DFT results

With r2SCAN, we obtain for HfTi6N7 (C2/m) (-2.4% axial strain along [001] at fixed cross-section) a density of states within about 0.4 eV of the Fermi level of 0.383 states/eV per atom, an energy relative to the unstrained cell of 9.615 meV/atom and a uniaxial stress, positive in tension of -12.74 GPa.
With r2SCAN, we obtain for ZrMoO5 (I4mm) an energy of formation of -2.63 eV/atom.
With PBE+U, we obtain for Ag2CoGeO4 (Pc) a largest spin moment on one atom of 2.690 μB.
With PBEsol, we obtain for InBAs2 (R3m) a density of states within about 0.2 eV of the Fermi level of 0.133 states/eV per atom.
Calculations on Zr3C2 (P63/mmc) with PBEsol yield a volume of 15.4 Å³/atom.
Calculations on ZrTi3O8 (C2/m) with GW (G0W0 from PBE) yield a theoretical smallest direct gap of 3.373 eV.
With HSE06@PBE, we obtain for calcium fluoride (CaF2) (Fm-3m) (-0.5% (001) biaxial strain) a theoretical smallest direct gap of 9.509 eV. Measurements on unstrained CaF2 (fluorite, Fm-3m) find a smallest direct gap of 11.7 eV (single crystal, Γ15-Γ1 interband transition, above exciton peak, reflection spectra).
With MACE-MPA-0 (machine-learned potential), we obtain for Mg5HgO6 (C2/m) a bulk modulus of 140 GPa.
Calculations on WSSe (P-3m1) with SevenNet-l3i5+D3(BJ) (machine-learned potential) yield a volume of 18.2 Å³/atom.
With revPBE, we obtain for a two-dimensional crystal of Ti2Sn2ReSe10 a theoretical band gap of 0.00 eV.
Calculations on molybdenum trioxide (MoO3) (Cmcm) (uniaxially strained by +2.4% along [001]) with rev-vdW-DF2 yield a volume of 12.7 Å³/atom. Measurements on unstrained MoO3 (Pnma) find a volume of 12.68 Å³/atom (diffraction).
Calculations on Ti2RuFeO6 (R3) with WC yield a net moment of 0.40 μB/atom.
Calculations on CsBrF (I4/mmm) (+0.75% (001) biaxial strain) with PET-OMAD-S (machine-learned potential) yield an energy relative to the unstrained cell of 0.371 meV/atom and a mean in-plane stress, positive in tension of 0.252 GPa.
With PBEsol, we obtain for a two-dimensional crystal of Sb2STe2 (strained +0.75% along both in-plane axes) (remark: doubtful) an ionization energy of 5.79 eV.
With CHGNet 0.3.0 (machine-learned potential), we obtain for InPNi2O6 (R3) a shear modulus (Hill average) of 51.63 GPa, a Young's modulus (Hill average) of 141.2 GPa, an elastic constant C11 of 266.6 GPa, an elastic constant C12 of 159.7 GPa, an elastic constant C13 of 123.7 GPa and an elastic constant C33 of 253.7 GPa.
Calculations on RhCu (P-6m2) with LDA yield a density of states within about 0.2 eV of the Fermi level of 1.514 states/eV per atom, a mean Fermi velocity of 2.557 10⁵ m/s, a spin polarisation near the Fermi level of -5.81 % and a largest spin moment on one atom of 0.141 μB.